## ordered Ga₀.₅Al₀.₅P in P3m1
DFT (LDA) results
remark: without LO-TO splitting
highest Γ-point phonon frequency: 442 cm⁻¹

## tetragonal PbTiO3 in P4mm, +2.4% uniaxial strain along [100]
DFT-PBE results
remark: without LO-TO splitting
highest Γ-point phonon frequency: 747 cm⁻¹
lab value: unstrained PbTiO3 (tetragonal perovskite, P4mm): highest zone-centre phonon 626.8 cm⁻¹ (ceramic, 300 K, unpolarised Raman)

## NiCuAl in P3m1
PET-OMat-S (machine-learned potential) results
remark: without LO-TO splitting
highest Γ-point phonon frequency: 337 cm⁻¹

## InSbNAs in R3m
MACE-MPA-0 (machine-learned potential) results
remark: doubtful: it relaxed to a cell whose proportions differ from the given one's by over 8%; without LO-TO splitting
highest Γ-point phonon frequency: 441 cm⁻¹

## ordered Cd₀.₅Hg₀.₅S in P3m1, -1% uniaxial strain along [0001]
DFT-PBEsol results
remark: without LO-TO splitting
highest Γ-point phonon frequency: 292 cm⁻¹

## TiSiO₄ in I4̄
SevenNet-0 (machine-learned potential) results
remark: without LO-TO splitting
highest Γ-point phonon frequency: 1060 cm⁻¹

## zinc-blende CdS in F4̄3m, +3% biaxial strain in the (001) plane
r2SCAN+D4 results
remark: without LO-TO splitting
highest Γ-point phonon frequency: 232 cm⁻¹
lab value: CdS (F-43m): highest zone-centre phonon 246 cm⁻¹ (film, 4.1 nm, 100 K, in situ resonant Raman)

## ordered Mg₀.₅Zn₀.₅O in P3m1, +1.5% biaxial strain in the (0001) plane, other dimensions held
DFT-PBE results
remark: without LO-TO splitting
highest Γ-point phonon frequency: 497 cm⁻¹

## Mg₃S₂Se in P3m1
DFT-PBEsol results
remark: without LO-TO splitting
highest Γ-point phonon frequency: 371 cm⁻¹

## BaLiAgGeSe₄ in I4̄, +3% uniaxial strain along [001], other dimensions held
DFT-PBEsol results
remark: without LO-TO splitting
highest Γ-point phonon frequency: 307 cm⁻¹

## SnGeO4 in Cmmm, +1% biaxial strain in the (001) plane
SevenNet-l3i5 (machine-learned potential) results
remark: without LO-TO splitting
highest Γ-point phonon frequency: 735 cm⁻¹

## HfSi₃C₄ in P3m1
MACE-MPA-0 (machine-learned potential) results
remark: without LO-TO splitting
highest Γ-point phonon frequency: 779 cm⁻¹

## TiNb₅CN₅ in P4mm
PET-OMat-S (machine-learned potential) results
remark: without LO-TO splitting
highest Γ-point phonon frequency: 645 cm⁻¹

## TlIn₂P₃ in P3m1
PBE+D3(BJ) results
remark: without LO-TO splitting
highest Γ-point phonon frequency: 324 cm⁻¹

## ordered In₀.₄Ga₀.₆P₀.₄As₀.₆ in Cm
MACE-MPA-0 (machine-learned potential) results
remark: without LO-TO splitting
highest Γ-point phonon frequency: 328 cm⁻¹

## NbCrAlC in P6₃mc
PET-OMat-S (machine-learned potential) results
remark: without LO-TO splitting
highest Γ-point phonon frequency: 627 cm⁻¹

## ScGa₃C₃ in P6̄m2, on the lattice of ScIn3C3
PET-OMat-S (machine-learned potential) results
remark: without LO-TO splitting
highest Γ-point phonon frequency: 487 cm⁻¹

## CdMgCl4 in C2/m
BLYP+D3 results
remark: without LO-TO splitting
highest Γ-point phonon frequency: 300 cm⁻¹

## ordered In₀.₅Al₀.₅P₀.₅Sb₀.₅ in P3m1
DFT-PBE results
remark: without LO-TO splitting
highest Γ-point phonon frequency: 391 cm⁻¹

## NbW₂C₃ in P6̄m2, P3m1 order with 33% unlike pairs
PET-OMat-S (machine-learned potential) results
remark: without LO-TO splitting
highest Γ-point phonon frequency: 723 cm⁻¹

## YPbPS in P4/mmm, -1.5% biaxial strain in the (001) plane
DFT-PBE results
remark: without LO-TO splitting
highest Γ-point phonon frequency: 219 cm⁻¹

## half-Heusler TaFeSb in F4̄3m
DFT-PBEsol results
remark: without LO-TO splitting
highest Γ-point phonon frequency: 281 cm⁻¹

## zinc-blende InP in F4̄3m
DFT-PBEsol results
remark: without LO-TO splitting
highest Γ-point phonon frequency: 296 cm⁻¹
lab value: highest zone-centre phonon 306.9 cm⁻¹ (zinc blende (B3), confocal micro-Raman)

## δ-WN
DFT-PBE results
remark: without LO-TO splitting
highest Γ-point phonon frequency: 454 cm⁻¹